Calculated properties

Q: What does PET-OMAD-S (machine-learned potential) give for TlAlF4 (P4/mmm) (-1.5% uniaxial strain along [001])?
A: The volume per atom is 13.9 A^3/atom.
In the lab, unstrained TlAlF4 (P4/mmm) shows a volume of 14.36 Å³/atom (diffraction).

Task: estimate the MACE-MPA-0 (machine-learned potential) result for ζ′-Au$_{5}$Sn.
Answer: volume per atom 19.0 A^3/atom
Measurements on Au5Sn (R32) find a volume of 17.88 Å³/atom (diffraction).

Q: What does PET-OMat-S (machine-learned potential) give for tetragonal lead tin niobium oxide (Pb$_{2}$SnNbO$_{6}$) (P4/mmm) (at 5 GPa)?
A: The volume per atom is 13.7 A^3/atom.

Q: What does rev-vdW-DF2 give for tetragonal Cl2 Cu2 Mg3 O4 (I4/mmm)?
A: The volume per atom is 12.6 A^3/atom.

Q: What does GGA-PBEsol give for SnSi2Ge3 (I-4m2)?
A: The volume per atom is 23.6 A^3/atom.

Q: What does GFN1-xTB (tight binding) give for AlB3As4 (Imm2)?
A: The volume per atom is 15.2 A^3/atom.

Task: estimate the PET-OMat-S (machine-learned potential) result for trigonal C6 Ge1 Si5 (P31m).
Answer: volume per atom 10.8 A^3/atom

Task: estimate the SevenNet-l3i5 (machine-learned potential) result for monoclinic cadmium nickel oxide (CdNi$_{3}$O$_{4}$) (C2/m).
Answer: volume per atom 10.4 A^3/atom

Q: What does GGA-PBEsol give for monoclinic GST (Cm)?
A: The volume per atom is 29.7 A^3/atom.

Task: estimate the DFT-LDA result for cubic Au$_{4}$In$_{7}$Sn intermetallic (P$\bar{4}$3m).
Answer: volume per atom 22.7 A^3/atom

Task: estimate the PET-OMat-S (machine-learned potential) result for cubic Cu$_{2}$IrGa intermetallic (Fm$\bar{3}$m).
Answer: volume per atom 13.3 A^3/atom

Task: estimate the PET-OMat-S (machine-learned potential) result for cubic magnesium zinc oxide (Mg$_{3}$ZnO$_{4}$) (P$\bar{4}$3m) (-1% biaxial strain in the (001) plane).
Answer: volume per atom 12.2 A^3/atom

Task: estimate the GFN1-xTB (tight binding) result for cubic mercury silver chloride (HgAg$_{6}$Cl$_{8}$) (Fm$\bar{3}$m).
Answer: volume per atom 22.9 A^3/atom

Task: estimate the GFN1-xTB (tight binding) result for tetragonal indium gallium nitride (InGa$_{2}$N$_{3}$) (I$\bar{4}$m2) (-2% uniaxial strain along [001]).
Answer: volume per atom 14.1 A^3/atom

Q: What does PET-OMat-S (machine-learned potential) give for hexagonal HfMn$_{6}$Sn$_{6}$ intermetallic (P6/mmm)?
A: The volume per atom is 17.5 A^3/atom.

Q: What does r²SCAN give for cubic AlIn intermetallic (Pm$\bar{3}$m)?
A: The volume per atom is 21.7 A^3/atom.

Q: What does GGA-PBEsol give for Cu3Au-type La$_{3}$In?
A: The volume per atom is 31.3 A^3/atom.
In the lab, it shows a volume of 32.88 Å³/atom (diffraction).

Task: estimate the GGA-PBE result for rhombohedral Ge3 O8 Si1 (R$\bar{3}$).
Answer: volume per atom 8.8 A^3/atom

Task: estimate the DFT-LDA result for In3GaSe3S (P3m1) (+3% biaxial strain in the (0001) plane).
Answer: volume per atom 27.2 A^3/atom

Q: What does SevenNet-l3i5+D3(BJ) (machine-learned potential) give for trigonal lithium hexafluorohafnate (P$\bar{3}$1m)?
A: The volume per atom is 11.1 A^3/atom.
Experimentally, it has a volume of 11.06 Å³/atom (293 K, diffraction).

Q: What does GGA-PBEsol give for T2-Mo$_{5}$B$_{2}$Si?
A: The volume per atom is 12.4 A^3/atom.
Experimentally, Mo5B2Si (I4/mcm) has a volume of 12.46 Å³/atom (diffraction).

Q: What does GGA-PBE give for 2H-gallium antimonide?
A: The volume per atom is 30.0 A^3/atom.

Task: estimate the PET-MAD-S 1.6 (machine-learned potential) result for rock-salt silver chloride (started as rocksalt).
Answer: volume per atom 21.5 A^3/atom
As measured, it has a volume of 21.33 Å³/atom (diffraction).

Task: estimate the rev-vdW-DF2 result for trigonal titanium aluminide (P$\bar{3}$m1).
Answer: volume per atom 16.7 A^3/atom